Computed values

Within LDA, Hg4Te3Se in P-43m is found to have a cell volume per atom of 31.9 Å³/atom.
Within MACE-MPA-0 (machine-learned potential), tetragonal BaPbIrO4 in I4mm is found to have a cell volume per atom of 15.4 Å³/atom.
orthorhombic LiNb2O5 in Cmmm (+2.25% uniaxial strain along [010]) was studied in r2SCAN, where its cell volume per atom equals 12.3 Å³/atom.
Within r2SCAN, monoclinic ordered In0.5Al0.5N in Cm is found to have a cell volume per atom of 12.8 Å³/atom.
Experiment gives Pb (Fm-3m) a volume of 30.32 Å³/atom (diffraction). Within LAK, cubic Pb in Im-3m is found to have a cell volume per atom of 35.2 Å³/atom.
Experimentally, Fe3Pd (Pm-3m) has a volume of 13.91 Å³/atom (diffraction). L12-ordered Fe3Pd was studied in vdW-DF-cx, where its cell volume per atom equals 12.4 Å³/atom.
triclinic ordered Hf0.5Zr0.5S2 in P1 was studied in r²SCAN+D3(BJ), where its cell volume per atom equals 22.4 Å³/atom.
rhombohedral ordered AlP0.375As0.625 in R3m (-1% biaxial strain in the (0001) plane) was studied in PBEsol, where its cell volume per atom equals 21.7 Å³/atom.
Within PBE, tetragonal Sr3ZrTi2O9 in P4/mmm is found to have a cell volume per atom of 13.1 Å³/atom.
Within PBE+D3, PbSnAs2 in R3m is found to have a cell volume per atom of 34.9 Å³/atom.
alpha-Nb2C in Pnma was studied in vdW-DF-cx, where its cell volume per atom equals 13.9 Å³/atom.
Measurements on WB2 (P6/mmm) find a volume of 8.03 Å³/atom (diffraction). Within PBEsol, rhombohedral WB2 in R-3m is found to have a cell volume per atom of 9.1 Å³/atom.
Within MACE-MPA-0 (machine-learned potential), tetragonal ordered NaTa0.5Nb0.5O3 in P4mm is found to have a cell volume per atom of 12.9 Å³/atom.
cubic Zn2AlSi in Fm-3m (at 12 GPa) was studied in PBE, where its cell volume per atom equals 14.2 Å³/atom.
Within rev-vdW-DF2, rhombohedral Pb4As2S5Te2 in R-3m is found to have a cell volume per atom of 26.1 Å³/atom.
Within LDA, Na2ZnSe2 in Ibam is found to have a cell volume per atom of 22.1 Å³/atom.
Experimentally, Pd (Fm-3m) has a volume of 14.71 Å³/atom (diffraction). Pd was studied in GFN1-xTB (tight binding), where its cell volume per atom equals 15.8 Å³/atom.
Ni3Au2Cd3 in Pmmm (-0.8% biaxial strain in the (001) plane) was studied in r2SCAN, where its cell volume per atom equals 15.4 Å³/atom.
In the lab, MgCO3 (R-3c) shows a volume of 9.31 Å³/atom (diffraction). magnesite (MgCO3) was studied in MACE-MPA-0 (machine-learned potential), where its cell volume per atom equals 9.7 Å³/atom.
tetragonal Ca3Gd4Pt4Sn13 in P4/m was studied in PBE+U, where its cell volume per atom equals 25.6 Å³/atom.
Within PBE, monoclinic RuRhCo2 in C2/m is found to have a cell volume per atom of 12.5 Å³/atom.
Within PBEsol, cubic LiZrPt2 in Fm-3m (at 2 GPa) is found to have a cell volume per atom of 15.8 Å³/atom.
monoclinic Sn2SiGe3 in Cm (+0.5% uniaxial strain along [010]) was studied in PBEsol, where its cell volume per atom equals 26.0 Å³/atom.
Within PET-OMat-S (machine-learned potential), tetragonal ordered Hf0.25Ti0.25Zr0.5O2 in I-42m (-1.5% biaxial strain in the (110) plane) is found to have a cell volume per atom of 11.1 Å³/atom.
orthorhombic Mg5ZnO6 in Cmmm (+1% biaxial strain in the (001) plane) was studied in PBEsol, where its cell volume per atom equals 9.5 Å³/atom.
orthorhombic Ag12Sn3Sb in Pmm2 was studied in PBEsol, where its cell volume per atom equals 18.3 Å³/atom.
Within PBEsol, orthorhombic GaB3SbAs3 in Ima2 (Cm order with 42% unlike pairs) is found to have a cell volume per atom of 17.0 Å³/atom.
trigonal TiMoS2Se2 in P3m1 was studied in PBE+D3(BJ), where its cell volume per atom equals 19.0 Å³/atom.
Cd2AsCl in P3m1 was studied in PET-OMAD-S+D3(BJ) (machine-learned potential), where its cell volume per atom equals 27.3 Å³/atom.
Within MACE-MPA-0 (machine-learned potential), rhombohedral Na2Nb2O3Te3 in R3m is found to have a cell volume per atom of 21.5 Å³/atom.
Experiment gives Cs2HfI6 (Fm-3m) a volume of 43.46 Å³/atom (diffraction). Cs2HfI6 in Fm-3m was studied in MACE-MPA-0 (machine-learned potential), where its cell volume per atom equals 48.3 Å³/atom.
Fe2PBr in R-3m was studied in PBEsol, where its cell volume per atom equals 14.6 Å³/atom.